r²SCAN predicts that the nickel titanium sulfide NiTiS$_{3}$ in R$\bar{3}$ has a theoretical band gap of 0.54 eV.
GGA-PBE gives NbSeCl in R3m a density of 4.76 g/cm³, an energy above competing phases of 9 meV/atom and a cohesive energy of 4.80 eV/atom.
GGA-PBEsol predicts that the tantalum niobium vanadium nitride Ta$_{2}$Nb$_{3}$VN$_{3}$ in Cm has a density of 10.66 g/cm³ and a states at Fermi level of 0.42 per eV per atom.
r²SCAN+rVV10 predicts that the Ca-Ag-Bi compound CaAgBi in Pnma has a formation energy of -0.64 eV/atom.
GGA-PBE predicts that ZrTi2N3I3 in Pmmn has a density of 4.48 g/cm³, an energy above competing phases of 35 meV/atom and a cohesive energy of 5.29 eV/atom.
r²SCAN+rVV10 predicts that palladous chloride in P$\bar{1}$ has a formation energy of -0.70 eV/atom. Experimentally, PdCl2 (phase not stated) has a formation enthalpy of -184 kJ/mol (298 K).
GGA-PBE predicts that the lanthanum platinum aluminum silicide LaPtAl$_{2}$Si in I4mm has a formation energy of -0.96 eV/atom.
DD-r²SCANH with spin-orbit coupling gives LuCl3 in C2/m an excess of the least direct gap over the band gap by DD-r2SCANH of 0.09 eV.
r²SCAN+rVV10 gives the Th-Bi compound ThBi$_{2}$ in I4/mmm a formation energy of -0.66 eV/atom.
HSE predicts that La2Fe2O3Te2 in I4/mmm has a theoretical band gap of 2.26 eV.
r²SCAN gives TiCoAs in P-62m a net magnetic moment of 0.00 μB/atom.
GGA-PBE gives zeta-V$_{4}$C$_{3}$ a volume of 9.8 Å³/atom.
r²SCAN+rVV10 predicts that the potassium manganese bromide K$_{2}$MnBr$_{6}$ in Fm$\bar{3}$m has a density of 3.89 g/cm³ and a cohesive energy of 2.93 eV/atom.
r²SCAN predicts that the Zr-Ti-Bi compound ZrTiBi in I4/mmm has a largest atomic moment of 0.10 μB, a magnetisation of 0.02 T, a size of the spin polarisation at Fermi level of 8 % and a lead of parallel spins over the best other order of 1 meV per magnetic atom.
r²SCAN predicts that the chromium titanium oxide Cr$_{2}$TiO$_{5}$ in C2/c has a net magnetic moment of 0.00 μB/atom.
r²SCAN gives the ytterbium nickel hydride YbNi$_{2}$H$_{6}$ in C2/m (remark: the magnetic order is undecided) a net magnetic moment of 0.00 μB/atom.
r²SCAN+rVV10 gives the sodium ruthenium oxide Na$_{2}$RuO$_{3}$ in C2/m a largest atomic moment of 1.11 μB, a magnetisation of 0.00 T and a lead of parallel spins over the best other order of -21 meV per magnetic atom.
GGA-PBE predicts that the tantalum rhenium boride TaReB in Pmma has a net magnetic moment of 0.00 μB/atom.
r²SCAN+rVV10 predicts that the rubidium gadolinium telluride RbGdTe$_{4}$ in P4/nbm has a density of 5.89 g/cm³, an energy above competing phases of -11 meV/atom and a cohesive energy of 3.63 eV/atom.
r²SCAN predicts that Hf$_{2}$NbB$_{4}$N in P6$_{3}$/mmc has a shear modulus of 221 GPa and a Young's modulus of 524 GPa.
r²SCAN+rVV10 predicts that ordered Cs$_{0.5}$Rb$_{0.5}$Cl in R$\bar{3}$m has a volume of 38.1 Å³/atom.
r²SCAN+U predicts that the cesium chromium vanadium fluoride Cs$_{2}$CrVF$_{6}$ in C2/m (remark: the magnetic order is undecided) has a net magnetic moment of 0.10 μB/atom.
r²SCAN+rVV10 predicts that triclinic K$_{2}$Mo$_{4}$O$_{13}$ has a density of 4.06 g/cm³, an energy above competing phases of 19 meV/atom and a cohesive energy of 5.51 eV/atom.
GGA-PBE predicts that the manganese iron arsenide Mn$_{4}$Fe$_{2}$As$_{3}$ in Amm2 has a theoretical band gap of 0.00 eV.
r²SCAN predicts that the magnesium iridium boride MgIr$_{5}$B$_{3}$ in Imm2 has a volume of 12.6 Å³/atom.
r²SCAN+U gives the strontium manganese titanium oxide Sr$_{3}$MnTiO$_{7}$ in I4mm a net magnetic moment of 0.00 μB/atom.
r²SCAN gives Ca2FeIrO6 in C2/m a net magnetic moment of 0.00 μB/atom.
r²SCAN predicts that germanium in F$\bar{4}$3m has a net magnetic moment of 0.00 μB/atom.
isotropic Eliashberg theory in PBEsol predicts that the thorium rhodium germanide ThRhGe in I4$_{1}$md has a superconducting temperature by isotropic Eliashberg theory of 8.5 K.
r²SCAN predicts that Pr2O3 in R-3c has a volume of 17.2 Å³/atom. In experiments on Pr2O3 (P321), the volume is 15.40 Å³/atom (diffraction).
r²SCAN+rVV10 gives Ta$_{2}$NS$_{2}$ in P$\bar{3}$m1 a volume of 16.0 Å³/atom.
r²SCAN+rVV10 predicts that NdTcB2O8 in P-1 has a formation energy of -2.46 eV/atom.